Calculated properties

formula; symmetry; case; experiment; method; remark; computed band gap Eg [eV]
ScAl2Si2; P-3m1; (11-20) surface, 10.3 Å film; -; r²SCAN; -; 0.00
Cs2BaCd2O4; C2/m; -; -; HSE; -; 2.80
Tl2PdClBr3; Amm2; (010) surface, 15.2 Å film; -; mBEEF; -; 1.67
TaNb8; -; (100) film, about 10 Å thick; -; HSE; -; 0.00
Na3CrO4; I-42m; -; -; r²SCAN+rVV10; -; 0.17
Nb2FePd(110) surface; No. 123; 4.0 Å film; -; HISS; -; 0.00
Li2CuSn2; -; slab cut parallel to the (001) plane, about 10 Å thick, with Zn for the outermost Li; -; HISS; -; 0.00
CaLaZnIn; -; slab cut parallel to the (110) plane, about 8 Å thick, with Ba for the outermost Ca; -; GAM; -; 0.00
Rb2Co2NiS4; No. 69; -; -; HSE12s; -; 2.74
TiMoSe4; No. 8; atomically thin sheet, 4 layers; -; HSE06+D3(BJ); -; 0.00
HfTiNi2GaBi; No. 43; -; -; mBJ; doubtful; 0.37
FePd3Pt; No. 8; -; -; HSE; -; 0.00
NbMo2Se6; No. 8; atomically thin sheet, 2 layers; -; HSEsol; -; 0.00
Cu4Zn2Si2TeSe7; No. 1; -; -; GGA-PBEsol; -; 0.27
SrAu2Ga2Sn; -; slab cut parallel to the (11-20) plane, about 9 Å thick, with Cu for the outermost Au; -; r²SCAN; -; 0.00
Ca2BN2Cl; No. 62; -; band gap = 3.99 eV (powder, diffuse reflectance); HSE; -; 4.48
RuIr5(110) surface; No. 123; 5.7 Å film; -; r²SCAN+SOC; -; 0.00
Li2SrSnSe4; I-42m; (100) surface, 10.5 Å film; -; r²SCAN; -; 2.36
Ir3Ga2Al; P4/mmm; (110) surface, 8.5 Å film; -; HSEsol; -; 0.00
BaAsF(001) surface; No. 63; 4.3 Å film; -; r²SCAN; -; 0.00
H4AlInCl10; P1; -; -; M06-SX; -; 5.33
Rh3Co7(110) surface; No. 38; 3.9 Å film; -; HISS; -; 0.00
Cs2PdBi2(010) surface; No. 63; 22.7 Å film; -; HSE12; -; 1.13
TiMo2Al(110) surface; No. 216; 6.6 Å film; -; r²SCAN+rVV10; -; 0.00